Sr3MoO6 (P-1) was studied in HSE, where its theoretical band gap equals 3.4 eV.
InRbBr₄ (I4₁/a) was studied in HSE, where its theoretical band gap equals 4.0 eV.
Within HSE, Na₃ZnO₅P (Pna2₁) is found to have a theoretical band gap of 4.6 eV.
CPO₂NF₂ (I4̄) was studied in r²SCAN+D4, where its theoretical band gap equals 6.6 eV.
barium peroxide (P6₃/mmc) was studied in r²SCAN, where its theoretical band gap equals 3.2 eV.
Sc₃C₂Cl (P3̄m1) was studied in HSE, where its theoretical band gap equals 1.3 eV.
Within r²SCAN, Gd₂NF₃ (Pmc2₁) is found to have a theoretical band gap of 3.0 eV.
LuTlSe₂ (R3̄m) was studied in r²SCAN+rVV10, where its theoretical band gap equals 1.2 eV.
ordered PtSe₀.₅S₀.₅ (P4̄m2) was studied in HSE, where its theoretical band gap equals 1.4 eV.
thallium tungstate (P3̄m1) was studied in HSE, where its theoretical band gap equals 4.4 eV.
Within r²SCAN+rVV10, PdCs₂I₆ (I4/mmm) is found to have a theoretical band gap of 0.5 eV.
BaY3H6 (P4mm) was studied in r²SCAN, where its theoretical band gap equals 0.0 eV.
Within HSE, RbTl4Cl5 (R-3m) is found to have a theoretical band gap of 3.5 eV.
Within HSE, magnesium tin nitride (P4₁2₁2) is found to have a theoretical band gap of 2.3 eV. In experiments on MgSnN2 (alloy, Fm-3m), the band gap is 2.3 eV.
hafnium disulfide (P6₃/mmc) was studied in HSE06+D3, where its theoretical band gap equals 0.6 eV. As measured, HfS2 (P-3m1) has a band gap of 1.9 eV.
SrSiO₂Se (Cm) was studied in HSE, where its theoretical band gap equals 4.3 eV.
SnHgK₂Se₄ (I4̄2m) was studied in HSE, where its theoretical band gap equals 2.4 eV. As measured, SnHgK2Se4 (tetragonal) has a band gap of 2.01 eV.
Within HSE, cesium iodide (Fm3̄m) is found to have a theoretical band gap of 4.8 eV. In experiments on CsI (phase not stated), the band gap is 6.2 eV (Tl-activated, approximate).
Within HSE, copper silver selenide (P4/nmm) is found to have a theoretical band gap of 0.0 eV.
strontium zinc oxide (Pnma) was studied in HSE, where its theoretical band gap equals 3.9 eV. When SrZnO2 (Pnma) is measured, the band gap is 3.95 eV (nanostructure, optical absorption edge).
Pt₃Rb₂Se₄ (Fmmm) was studied in HSE, where its theoretical band gap equals 2.0 eV.
Within HSE, aluminum orthoborate (C2/c) is found to have a theoretical band gap of 8.6 eV.
Within r²SCAN, TlKO₂ (R3̄m) is found to have a theoretical band gap of 1.3 eV.
Within HSE, CeMgF6 (R-3) is found to have a theoretical band gap of 5.2 eV.